Calculated properties

Formula  Symmetry  System  Theory  Remark  Result  expt.
Sc6As2PSe3  C2/m  -  GGA-PBEsol  -  minimum optical phonon frequency ω_min at the Γ point (imaginary modes negative) 90.60 1/cm  -
Sn7C  Pm  shear strain of +5.4% between the [001] and [010] directions  GGA-PBEsol  -  N(E) within ~0.2 eV of E_F 0.250 states/eV per atom; energy relative to the unstrained structure 5.698 meV atom⁻¹; shear component of the stress tensor 1.081 GPa  -
Ge3S5Te  P31m  -  rVV10  -  minimum optical phonon frequency ω_min at the Γ point (imaginary modes negative) 71.17 1/cm  -
CdPb2S2Se  Cm  -  r2SCAN meta-GGA  -  unit cell dimension a 17.72 Å; cell length b 4.257 Å; length of lattice vector c 4.403 Å; volumetric mass density 6.883 g/cm³; average nearest-neighbor distance ⟨d_NN⟩ 2.674 Å; lattice parameter β (conventional cell) 103.4 degrees  -
GaCuPdIr  F-43m  -  PET-MAD-S 1.6 (machine-learned potential)  -  formation energy per atom -0.37 eV per atom  -
PtCu3Ag2  P-3m1  on the lattice of NiCu3Ag2  OFR2  -  calculated band gap 0.00 eV  -
K2Rb3CsAs2  P3m1  +1% [0001] uniaxial strain  r2SCAN meta-GGA  -  energy relative to the unstrained structure 0.282 meV atom⁻¹; stress along the uniaxial loading direction (positive for tension) 0.211 GPa  -
Be3HgTe4  P-43m  +3% biaxial strain in the (110) plane, other dimensions held  r2SCAN meta-GGA  without LO-TO splitting  highest Γ-point phonon frequency 441 1/cm  -
Ir2RuW  I4/mmm  -  SOGGA  -  formation energy per atom -0.23 eV per atom  -
Y2SiSe  R-3m  on the lattice of Sc2SiSe  DFT-LDA  -  N(E) within ~0.2 eV of E_F 0.265 states/eV per atom; Fermi-surface average of v_F 4.907 10⁵ m/s  -
Pt2Ta  Immm  -  WC  -  N(E) within ~0.2 eV of E_F 0.522 states/eV per atom; Fermi-surface average of v_F 6.058 10⁵ m/s  -
GaTi5  Cmmm  +1% [001] uniaxial strain  HSE06 hybrid DFT  -  calculated band gap 0.00 eV  -
Ag2SnTe3  Imm2  -  r2SCAN meta-GGA  without LO-TO splitting  highest Γ-point phonon frequency 189 1/cm  -
AlAgMg  Cmcm  -  GGA-PBEsol  -  N(E) within ~0.2 eV of E_F 0.292 states/eV per atom; ħω_p (directional average) 6.296 eV; bulk resistivity × MFP, directional mean 12.89 10⁻¹⁶ Ω m²  -
HfSe  P6_3/mmc  lattice fixed to that of TiSe  HSE06 hybrid DFT  -  N(E) within ~0.2 eV of E_F 0.261 states/eV per atom; Fermi-surface average of v_F 4.982 10⁵ m/s  -
Ag2Mo  R-3m  -  r2SCAN+SOC  -  N(E) within ~0.2 eV of E_F 0.663 states/eV per atom; Fermi-surface average of v_F 6.234 10⁵ m/s  -
Bi2MgF12  P-1  -  HSE06+D3(BJ)  -  B_0 19 GPa  -
YLiI4  C2/m  -  rVV10  -  formation energy per atom -1.69 eV per atom  -
PbCdF6  R-3  biaxial ε_∥ = +1.5%, (0001) plane  HSE06 hybrid DFT  doubtful: it relaxed to a cell whose proportions differ from the given one's by over 8%  volume 18.2 A^3/atom  -
RhW2C  P6_3/mmc  -  HSE06 hybrid DFT  doubtful: it includes the strain energy of another functional's geometry  formation energy per atom 0.00 eV per atom  -
cubic scandium nitride  -  +3% [111] uniaxial strain  HSE06 hybrid DFT  without LO-TO splitting  highest Γ-point phonon frequency 290 1/cm  ScN (Fm-3m): highest zone-centre phonon = 340.7 cm⁻¹ (film, spectroscopic ellipsometry)
SnSr4Te5  R-3m  -  HSE06 hybrid DFT  -  calculated direct gap E_g,dir 2.007 eV; directional harmonic mean hole mass ⟨1/m_h*⟩⁻¹ 1.356 mₑ  -
AlGaSc3N5  R3m  +3% [0001] uniaxial strain  GGA-PBEsol  -  volume 13.1 A^3/atom  -
Nb4AsP3  Pmm2  biaxial ε_∥ = -1.5%, (001) plane  HSE06 hybrid DFT  without LO-TO splitting  highest Γ-point phonon frequency 401 1/cm  -
AuAgNa2Se2  P-6m2  -  MACE-MPA-0 (machine-learned potential)  without LO-TO splitting  highest Γ-point phonon frequency 161 1/cm  -
Ni6CuNb  Cmmm  -  r2SCAN+SOC  -  N(E) within ~0.2 eV of E_F 1.038 states/eV per atom  -
Mo3V3Sb2  R32  -  TM  -  volume 15.5 A^3/atom  -
TiZrC2  Pmmn  -  GGA-PBEsol  -  ρ(300 K) 18.0 μΩ cm  -
PtZrBa2O6  Fm-3m  -  DFT-LDA  -  B_0 191 GPa  -
Pd2GeSb  Pmc2_1  -  PET-OMAD-S (machine-learned potential)  -  isotropic shear modulus μ (Hill approximation) 37.98 GPa; E_VRH 102.9 GPa; Poisson's ratio (Voigt–Reuss–Hill average) 0.355; v_L (polycrystal) 4.217 km s⁻¹; transverse sound velocity v_t of the polycrystalline aggregate 2.001 km s⁻¹; θ_D^el 256.6 K  -
MoSeTe  R3m  -  rev-vdW-DF2  -  calculated direct gap E_g,dir 1.301 eV  -
WSn3S3Se5  P3m1  -  DFT-LDA  -  volume 22.3 A^3/atom  -